hafnium niobium nitride HfNb2N3 [#164] | DFT-LDA | average volume per atom: 10.8 Å^3/atom
lithium tantalum oxide LiTaO3 [#62] | GLLB-SC | effective mass of electrons: 1.33 m_0
ordered CoSi0.5Ge0.5 [#123], uniaxial [110] strain of -1% | r²SCAN | density of electronic states g(E) within roughly 0.2 eV on either side of the Fermi level: 0.238 states/eV per atom | ⟨v_F⟩: 6.399 10⁵ m/s | spin polarization near the Fermi level: 8.18 % | largest single-site spin moment (m_max): 0.974 μ_B
RuNiAl2 [P4/mmm], -1.6% biaxial strain in the (001) plane | MACE-MPA-0 (machine-learned potential) | frequency of the lowest Γ-point optical mode (negative values denote imaginary frequencies): 157.4 cm⁻¹
Gd2Cu6As2P3 [#139] | PBE+U | largest single-site spin moment (m_max): 6.910 μ_B
niobium phosphide NbP [#109], -0.75% equibiaxial strain in (100) | PET-MAD-S 1.6 (machine-learned potential) | strain energy: 1.588 meV per atom | average in-plane stress (tensile positive): -2.157 GPa
PbSb2O6-type SrSb2O6 [#162], -2.4% equibiaxial strain in (0001) | GGA-PBE | ε_⊥ (normal to the (0001) plane): 2.279 %
InGaAsSb [#25] | r²SCAN | formation enthalpy: -0.28 eV/atom
In3P2As [#8], ordered Cm structure with 39% unlike-atom pairs | HSE06@PBE | calculated band gap: 0.91 eV
ZrCo3B2 [P6/mmm], +2% uniaxial strain along [11-20], other dimensions held | GGA-PBE | density of electronic states g(E) within roughly 0.2 eV on either side of the Fermi level: 0.574 states/eV per atom | strain energy: 5.169 meV per atom | uniaxial stress σ (positive in tension): 7.947 GPa
gold indium tin antimonide Au3In5Sn3Sb [#38] | GGA-PBE | density of electronic states g(E) within roughly 0.4 eV on either side of the Fermi level: 0.421 states/eV per atom
manganese titanium oxide Mn2TiO4 [#227], at the lattice parameters of Fe2TiO4 | WC | density of electronic states g(E) within roughly 0.4 eV on either side of the Fermi level: 0.208 states/eV per atom | spin polarization near the Fermi level: 16.71 % | largest single-site spin moment (m_max): 4.291 μ_B [experiment: unstrained Mn2TiO4 (α, P4122): ordered moment = 4.9 μB (for Mn, Mn I site, neutron diffraction)]
ScNO4 [#141] | GGA-PBEsol | average volume per atom: 9.5 Å^3/atom
silver aluminum molybdenum oxide AgAlMo2O8 [#13] | HSE06@PBE | calculated band gap: 3.60 eV
cadmium copper phosphide Cd3Cu3P4 [#111] | PET-OMat-S (machine-learned potential) (remark: without LO-TO splitting) | ω_max(Γ): 307 cm⁻¹
Zn2GeSiN4 [#4], +0.5% equibiaxial strain in (001) | DFT-LDA | length of lattice vector a: 5.333 Å | unit-cell parameter b: 5.090 Å | lattice constant c: 6.249 Å | crystallographic density D_x: 5.628 g/cm³ | average nearest-neighbour interatomic distance: 1.833 Å | shortest N–neighbor distance in the first coordination shell: 1.746 Å
aluminum bismuth iron oxide AlBiFe2O6 [#146] | RPBE | largest single-site spin moment (m_max): 3.775 μ_B
intermetallic Nb2TiRe [#10], -1.2% equibiaxial strain in (001) | GGA-PBEsol | density of electronic states g(E) within roughly 0.2 eV on either side of the Fermi level: 1.048 states/eV per atom | strain energy: 4.725 meV per atom | average in-plane stress (tensile positive): -3.497 GPa
NbVN2 [Pmm2] | SevenNet-l3i5 (machine-learned potential) | formation enthalpy: -0.95 eV/atom
magnesium oxide MgO [#136] | PET-MAD-S 1.6 (machine-learned potential) | average volume per atom: 12.4 Å^3/atom [experiment: MgO (Fm-3m): volume = 9.33 Å³/atom (298 K, diffraction)]
tin tungsten oxide SnWO5 [#26], +1% equibiaxial strain in (100) | GGA-PBEsol (remark: doubtful) | shortest O–neighbor distance in the first coordination shell: 1.750 Å
LiPO2 [#166] | HSE06@PBE | calculated minimum direct energy gap: 2.557 eV
molybdenum titanium nitride MoTiN2 [#123] | GGA-PBEsol | K_0: 332 GPa
indium copper oxide InCuO [#39], uniaxial [100] strain of -2% | revPBE | calculated band gap: 0.00 eV
barium indium oxide Ba2In2O5 [#139] | MACE-MPA-0 (machine-learned potential) | formation enthalpy: -2.05 eV/atom
KYZr2O6 [Amm2] | HSEsol | calculated minimum direct energy gap: 5.668 eV
In3As2Sb [P3m1] | r²SCAN | average volume per atom: 30.7 Å^3/atom
Zn2PI, two-dimensional (2D) nanosheet | PBE0@PBE | calculated minimum direct energy gap: 2.833 eV
TaPb2CGe2 [#156], at 1.5 GPa | PET-MAD-S 1.6 (machine-learned potential) | average volume per atom: 21.6 Å^3/atom
yttrium gallium nitride YGaN2 [#156] | DFT-LDA | K_0: 137 GPa
NiAs-type CrSb, at 5 GPa | DFT-LDA | density of electronic states g(E) within roughly 0.2 eV on either side of the Fermi level: 0.709 states/eV per atom | spin polarization near the Fermi level: 23.43 % | largest single-site spin moment (m_max): 2.150 μ_B [experiment: CrSb (hexagonal, P63/mmc) at ambient pressure: ordered moment = 2.7 μB (for Cr, neutron diffraction)]
SnSi5C6 [#156], +0.75% equibiaxial strain in (0001) | GGA-PBE | average volume per atom: 11.6 Å^3/atom